Within PET-OMAD-S (machine-learned potential), MgLaAgIn [F-43m] is found to have a longitudinal speed of sound in a polycrystal of 3.022 km/s, a transverse speed of sound in a polycrystal of 0.904 km/s and an elastic Debye temperature of 105.8 K.
Within SevenNet-l3i5 (machine-learned potential), Cs₂KOBr [P4/mmm] is found to have an energy of formation of -1.33 eV/atom.
Within DFT (r2SCAN), BaMgYWO₆ [Cm] is found to have a lowest optical phonon at the zone centre (negative if imaginary) of 122.2 cm⁻¹.
Within DFT (r2SCAN), Sc6YN7 [I4/mmm] is found to have a volume of 11.9 Å³/atom.
Within DFT (PBEsol), L12 Pd₃Ag ((001)-plane biaxial strain: -0.75%) is found to have a volume of 14.9 Å³/atom.
SrMgSn3 [I-4m2] was studied in revTPSS, where its density of states within about 0.2 eV of the Fermi level equals 0.494 states/eV per atom.
Si₆CSn₂Ge₃ [C2] ((001)-plane biaxial strain: +0.8%) was studied in DFT (PBEsol), where its lowest optical phonon at the zone centre (negative if imaginary) equals 68.71 cm⁻¹.
MgCd₃Te₄ [P3m1] was studied in DFT (r2SCAN), where its lowest optical phonon at the zone centre (negative if imaginary) equals 24.40 cm⁻¹.
Within DFT (r2SCAN), Ca₂Bi₂O₇ [C2/m] is found to have a calculated smallest direct gap of 1.655 eV.
In experiments on unstrained BiVO4 (I41/amd), the highest zone-centre phonon is 858 cm⁻¹ (Raman). Within PET-OMAD-S (machine-learned potential), tetragonal zircon BiVO4 [I41/amd] (+0.75% biaxial strain in the (001) plane) (remark: without LO-TO splitting) is found to have a top optical phonon of 842 cm-1.
BaCu₃O₄ [Cmmm] (+4.5% [001] uniaxial strain) was studied in CHGNet 0.3.0 (machine-learned potential), where its lowest optical phonon at the zone centre (negative if imaginary) equals -43.22 cm⁻¹.
Y4SnN2S [P-6m2] was studied in hybrid DFT (HSE06), where its volume equals 19.2 Å³/atom.